formula, space group, case, measured, theory, remark, result
GaSe, -, "As_{Se} center in a sheet, 25% As", -, PBE, doubtful, WF 5.19 eV
ordered Ge0.5Si2.5N4, "Pm, monoclinic", "Se_{N} center (site 8 of 8), 1 in 16", -, PBEsol, doubtful: it includes the strain energy of another functional's geometry, ΔE_sub 6.32 eV
Ta2O5, Pmmn, "(010) surface, 19.5 Å film", -, r2SCAN+rVV10, doubtful: it includes the strain energy of another functional's geometry, surface energy per unit area 0.97 J/m2
CdInAlO4, "R3m, rhombohedral", -, -, PBE, -, calculated direct band gap 1.157 eV
HfTa2C3, Immm, "(010) surface, 4.5 Å film", -, MACE-MPA-0 (machine-learned potential), -, surface energy per unit area 2.03 J/m2
LiAgTa2O6, "R32, rhombohedral", -, -, HSE06@PBE, -, calculated electronic band gap 3.92 eV
SiC, "Cm, monoclinic", "V_{Si}⁰ center (site 5 of 5), 30-atom cell", -, GFN1-xTB (tight binding), -, density of states N(E) averaged over approximately EF ± 0.4 eV 0.076 states/eV per atom
ordered Mg0.75Zn0.25O, "Pm, monoclinic", -, -, HSE06@PBE, -, calculated widest band gap in the vicinity of the Fermi level 4.386 eV; calculated E_LUMO − E_HOMO 4.386 eV
BSbO4, "I-4, tetragonal", -, -, HSE06@PBE, -, calculated direct band gap 4.891 eV
GaAl2N3, "Cm, monoclinic", "V_{N}⁰ center (site 5 of 6), 36-atom cell", -, PBE, "doubtful: the moment doesn't fit the electron count, so bands are partly filled on this k-mesh", total magnetization of the cell 0.697 Bohr magnetons; largest local magnetic moment (spin contribution) 0.073 Bohr magnetons
Sr2TiHfO6, "I4/m, tetragonal", -, -, r2SCAN, doubtful: it includes the strain energy of another functional's geometry, E_f -3.60 eV per atom
Ca3Ag, "Pm-3m, cubic", -, -, PBE, -, calculated electronic band gap 0.00 eV
ordered Ge0.25Si0.75(001), "C2/m, monoclinic", "20.0 Å film, hydrogen-capped", -, PBE, -, nucleus-to-nucleus film thickness excluding hydrogen atoms 18.75 angstrom; d_min (non-H atoms only) 2.372 angstrom
YScAl2O6, "R32, rhombohedral", -, -, SevenNet-l3i5 (machine-learned potential), doubtful: the cell and its end members may not have kept one structure, energy relative to the composition-weighted average of YAlO3 and ScAlO3 in their R-3c forms 14.96 meV atom⁻¹
GaScO3(001), "C2/m, monoclinic", 11.7 Å film, -, PBE, -, ionization potential 6.57 eV
ordered Ta0.25Nb0.75N, "Cm, monoclinic", "P_{N} center (next to 6 Nb), 1 in 12", -, r2SCAN, -, ΔE_sub 2.83 eV
Y3Ag3Pb2Si, "P-62m, hexagonal", -, -, PET-MAD-S 1.6 (machine-learned potential), -, bulk modulus 77 GPa
MoSe2, P63/mmc, under -2% of biaxial strain in the (0001) plane, "unstrained MoSe2 (layer-type, P63/mmc): band gap 1.1 eV", PBE, -, calculated widest band gap in the vicinity of the Fermi level 0.792 eV; calculated E_LUMO − E_HOMO 0.792 eV
W4Sn3MoS16, "P-6m2, hexagonal", -, -, PET-MAD-S 1.6 (machine-learned potential), doubtful: it includes the strain energy of another functional's geometry, E_f -0.51 eV per atom
BiSbSeTe2, "R3m, rhombohedral", -, -, PBE+D3(BJ), without LO-TO splitting, ω_max(Γ) 172 cm^-1
ordered Zr0.5Ti0.5O2(100), "I-4m2, tetragonal", 7.8 Å film, -, PBE, -, mean nearest-neighbour distance 1.915 angstrom; slab thickness d between the centres of the outermost atoms 6.641 angstrom; shortest interatomic distance d_min 1.772 angstrom
zinc-blende CdS(110), -, 4.2 Å film, "CdS (phase not stated): ionisation energy 6.7 eV (single crystal, (110) face, 1x1 surface)", PW91, -, ionization potential 6.08 eV
Hf3CoRu2B3, "Amm2, orthorhombic", -, -, r2SCAN, "doubtful: the average over energy may be far from the value at the Fermi level itself, and can even change the other way", density of states N(E) averaged over approximately EF ± 0.4 eV 0.268 states/eV per atom
SnGe2S3Se3, "P31m, trigonal", "two-dimensional crystal, 2 layers", -, r2SCAN+rVV10, doubtful, ionization potential 5.89 eV
In3Al5GaN9, "P3, trigonal", far pair, -, PBE, -, pair association energy (negative favors association) 0.016 eV
purple gold (Al2Au), -, "Pd_{Au} center, 1 in 8", -, PBEsol, -, "lattice parameter along the a axis 5.987 angstrom; ⟨dNN⟩ (dopant site, 8-fold coordination) 2.543 angstrom; ΔV_atom/V_atom -0.674 %"
C, "R-3m, rhombohedral", "two-dimensional crystal, 3 layers", "C (monolayer graphene, P63/mmc): work function 4.62 eV (monolayer, photoemission low kinetic energy cutoff)", rVV10, doubtful, WF 4.34 eV
CoNiSi2, "P21, monoclinic", -, -, PBE, -, density of states N(E) averaged over approximately EF ± 0.2 eV 0.418 states/eV per atom
MgCd2O3, "Cm, monoclinic", -, -, r2SCAN, -, average bond length from Cd to its 4 closest atoms 2.195 angstrom
Na2Au(101), "I4/mcm, tetragonal", 8.7 Å film, -, r2SCAN+SOC, doubtful, density of states N(E) averaged over approximately EF ± 0.2 eV 0.300 states/eV per atom
LiFe2ZnAs2, Pmma, "(110) surface, 5.8 Å film", -, rVV10, doubtful: it includes the strain energy of another functional's geometry, surface energy per unit area 1.27 J/m2
Be2Ge2AsP3, "Pm, monoclinic", -, -, PET-OMat-S (machine-learned potential), -, bulk modulus 74 GPa